Computed values

- LiPbN (P42/mmc): DFT (PBE) density of states within about 0.2 eV of the Fermi energy 0.236 states/eV per atom, polycrystalline shear modulus in the Voigt-Reuss-Hill approximation 13.42 GPa, E_VRH 37.43 GPa, elastic stiffness c11 97.31 GPa, elastic stiffness c12 26.57 GPa, elastic stiffness c13 45.18 GPa
- Si (Ia-3): DFT (PBEsol) bulk modulus B 92 GPa; vs lab value: bulk modulus 117 GPa (Si-III (bc8), pressure derivative fixed at 5, compression)
- SnHfO₃ (#221), pressure: 12 GPa: DFT (PBE) average volume per atom 13.5 Å^3/atom
- MoSeTe, sheet: hybrid DFT (HSE06) (remark: doubtful) electron affinity (EA) 4.75 eV
- VMoCl6 (P-31m), +2% biaxial strain in the (10-10) plane: rVV10 calculated band-gap energy 0.00 eV
- rutile (TiO₂): DFT (PBE) calculated direct gap E_g,dir 1.854 eV; vs lab value: smallest direct gap 3.2 eV (rutile)
- Zr₃GeO₈ (#115): MACE-MPA-0+D3(BJ) (machine-learned potential) formation enthalpy -3.01 eV atom⁻¹
- Sn2TiTaO6 (P4/mmm): DFT (PBE) density of states within about 0.2 eV of the Fermi energy 0.344 states/eV per atom
- ScAlN₂ (#123): GW (G₀W₀@PBE) calculated band-gap energy 1.64 eV
- Mg2ZnO3 (Immm), +4.5% biaxial strain in the (001) plane, other dimensions held: DFT (PBE) (remark: doubtful) hole effective mass m_h* harmonically averaged over directions 2.962 m_0
- PdFe (#187): revPBE net spin moment 1.59 μ_B/atom; vs lab value: Fe0.5Pd0.5 (alloy, Fm-3m): saturation moment per atom 1.604 μB
- diaspore-type HGaO₂: DFT-LDA calculated band-gap energy 3.11 eV; vs lab value: HGaO2 (Pnma): band gap 4.9 eV (nanostructure, UV-vis absorption)